Calculated properties

## Mo4S5Se3 (P3m1)
r2SCAN+D3(BJ) results
remark: without LO-TO splitting
top zone-centre optical mode: 467 1/cm

## tetragonal AlAs (P4_2/mnm), uniaxial [110] strain of -3.6%
DFT (r2SCAN) results
remark: without LO-TO splitting
top zone-centre optical mode: 386 1/cm
observed: unstrained AlAs (zinc blende, F-43m): highest zone-centre phonon = 363 cm⁻¹ (Raman)

## trigonal In4NP2Bi (P3m1)
PET-MAD-S 1.6 (machine-learned potential) results
remark: without LO-TO splitting
top zone-centre optical mode: 520 1/cm

## Ca4TeSF4 (C2/m)
DFT-PBEsol results
remark: without LO-TO splitting
top zone-centre optical mode: 333 1/cm

## bixbyite In2O3, (001) biaxial strain, ε = -1.2%
DFT-PBEsol results
remark: without LO-TO splitting
top zone-centre optical mode: 611 1/cm
observed: unstrained In2O3 (cubic bixbyite, Ia-3): highest zone-centre phonon = 636.2 cm⁻¹ (single crystal, 10 K, Raman spectroscopy)

## NiCuAl2 (I-4m2)
hybrid DFT (HSE06) results
remark: without LO-TO splitting
top zone-centre optical mode: 393 1/cm

## fluorite-type PtAl2 (Fm-3m), +1.2% uniaxial strain along [111]
rev-vdW-DF2 results
remark: without LO-TO splitting
top zone-centre optical mode: 289 1/cm

## monoclinic BiY3Se6 (Pm)
rVV10 results
remark: without LO-TO splitting
top zone-centre optical mode: 210 1/cm

## rhombohedral In4GaAs3Sb2 (R3m), pressure: 3 GPa
DFT-PBEsol results
remark: without LO-TO splitting
top zone-centre optical mode: 230 1/cm

## cubic TiFe4Pd (F-43m), same cell size and shape as ZrFe4Pd
MACE-MPA-0 (machine-learned potential) results
remark: without LO-TO splitting
top zone-centre optical mode: 252 1/cm

## tetragonal GeSi3 (P-4m2), pressure: 6 GPa
DFT-PBEsol results
remark: without LO-TO splitting
top zone-centre optical mode: 522 1/cm
observed: Si0.75Ge0.25 (diamond-type random alloy, Fd-3m): highest zone-centre phonon = 502 cm⁻¹ (film, 300 K, Raman scattering)

## tetragonal Al2TeSe4 (I4/m), (001) biaxial strain, ε = -1%
DFT-PBEsol results
remark: without LO-TO splitting
top zone-centre optical mode: 402 1/cm

## tetragonal PdNiGe (P4/nmm)
DFT-PBEsol results
remark: without LO-TO splitting
top zone-centre optical mode: 297 1/cm

## rhombohedral SrRuCdH6 (R3m)
DFT (r2SCAN) results
remark: without LO-TO splitting
top zone-centre optical mode: 1879 1/cm

## tetragonal Au4Si (I-42m), uniaxially strained by -4.5% along [110], zero transverse strain
PET-OMat-S (machine-learned potential) results
remark: without LO-TO splitting
top zone-centre optical mode: 324 1/cm

## rhombohedral NaAsCO (R-3)
DFT-PBEsol results
remark: without LO-TO splitting
top zone-centre optical mode: 869 1/cm